## Sc₂CuSi₂ [C2/m], (10-1) face
DFT-r2SCAN results
surface energy γ: 1.58 J/m2

## alpha-TeO₂ [P4₁2₁2]
DFT-r2SCAN results
density: 5.86 g/cm^3
ΔE vs. competing phases: -63 meV atom⁻¹
atomization energy per atom: 3.71 eV per atom
experimental value: density = 6 g/cm³ (paratellurite, 293 K), cohesive energy = 3.57 eV per atom (heats of formation)

## Y₅Ge₃ [P6₃/mcm]
DFT-r2SCAN results
enthalpy of formation: -0.93 eV per atom
experimental value: formation enthalpy = -719 kJ/mol (give or take 0.052, at 298 K)

## alpha-PbO2-type CaCl₂
DFT-HSE06 results
theoretical direct band gap: 7.11 eV
experimental value: CaCl2 (Pnnm): band gap = 10.5 eV (single crystal, XPS and quantum yield)